Simulation summary

r²SCAN run on NaInTe₂ (P-4m2) finished: volume = 38 Å³ per atom; vs measured: NaInTe2 (I4/mcm): volume 31.53 Å³/atom (diffraction)